Simulation summary

HSEsol gives GaAlN2 [Cm] a calculated widest gap in the density of states around E$_{F}$ of 4.224 eV and a calculated highest occupied to lowest unoccupied eigenvalue gap of 4.224 eV.

r2SCAN+rVV10 gives SnGe3SSe3 [Pm] a calculated widest gap in the density of states around E$_{F}$ of 0.977 eV and a calculated highest occupied to lowest unoccupied eigenvalue gap of 0.977 eV.

PW91 gives a neutral As-site vacancy (3-fold site) in a sheet of arsenic selenide (30 atoms/cell) a calculated widest gap in the density of states around E$_{F}$ of 0.744 eV and a calculated highest occupied to lowest unoccupied eigenvalue gap of 0.000 eV.

PBE0@PBE predicts that a neutral Hf vacancy (site 1 of 2) in Hf3ZrO8 [Amm2] (24-atom cell) has a calculated widest gap in the density of states around E$_{F}$ of 3.365 eV, a calculated highest occupied to lowest unoccupied eigenvalue gap of 2.117 eV, a total magnetization of the cell of 4 μ_B and a maximum local spin moment of 0.414 μ_B.

mBJ predicts that Sn at the Al position in 2H-aluminum phosphide (5.56% Sn doping) has a calculated widest gap in the density of states around E$_{F}$ of 2.148 eV and a calculated highest occupied to lowest unoccupied eigenvalue gap of 0.000 eV. When undoped AlP (F-43m) is measured, the band gap is 2.52 eV (0 K, indirect).

PBEsol gives Zr at the Al position (6-fold site) in YAl$_{4}$N$_{5}$ [C2/m] (substitution level 1/24) a calculated widest gap in the density of states around E$_{F}$ of 1.628 eV and a calculated highest occupied to lowest unoccupied eigenvalue gap of 0.000 eV.

LDA predicts that WMoSe$_{4}$ [P$\bar{6}$m2] has a calculated widest gap in the density of states around E$_{F}$ of 0.838 eV and a calculated highest occupied to lowest unoccupied eigenvalue gap of 0.838 eV. Experiment gives Mo0.5W0.5Se2 (monolayer, P63/mmc) an optical gap of 1.65 eV (monolayer, 12 K, photoluminescence).

HSE06@PBE gives C at the N position (next to 3 B) in SbBN$_{2}$ [P$\bar{3}$m1] (substitution level 1/16) (remark: doubtful) a calculated widest gap in the density of states around E$_{F}$ of 1.420 eV.